Simulation summary

[PBE] CrB-type calcium monosilicide: mean atomic volume = 23.8 Å³ per atom [lab value: volume = 24.22 Å³/atom (diffraction)]
[PBEsol] boron arsenide, 2D slab: mean NN distance = 1.946 Å, distance between the outermost atomic planes = 0.000 Å, cell length a = 3.370 Å, average As-site bond length (3 nearest neighbors) = 1.946 Å
[r²SCAN] K2GeF6 (P-3m1): calculated energy band gap = 7.27 eV
[r²SCAN] CsLaP2O7 (P4/mmm): DOS near EF (about ±0.4 eV) = 0.043 states/eV per atom
[PBEsol] Cs4Au6S5 (P31m), under biaxial strain of +4.5% in the (0001) plane: mean atomic volume = 33.6 Å³ per atom [lab value: unstrained Cs4Au6S5 (P31m): volume = 32.04 Å³/atom (diffraction)]
[LDA] Ag4AsBr (R-3m): calculated energy band gap = 0.00 eV
[revTPSS] dhcp La (P63/mmc): mean atomic volume = 35.5 Å³ per atom [lab value: volume = 37.42 Å³/atom (diffraction)]
[PBEsol] Pb2SnTiO6 (Amm2): distance from titanium to the furthest atom in its first coordination sphere = 2.263 Å